{"formula": "Te", "sg": "P3₁21", "case": "at 1 GPa", "xc": "PBEsol", "remark": "without LO-TO splitting", "highest zone-center phonon frequency [cm⁻¹]": 126, "measured": "Te (trigonal, P3121) at ambient pressure: highest zone-centre phonon = 140 cm⁻¹ (300 K, Raman scattering)"}
{"formula": "InLu₇O₁₂", "sg": "Pm", "xc": "HSE06", "calculated smallest direct gap [eV]": 4.003}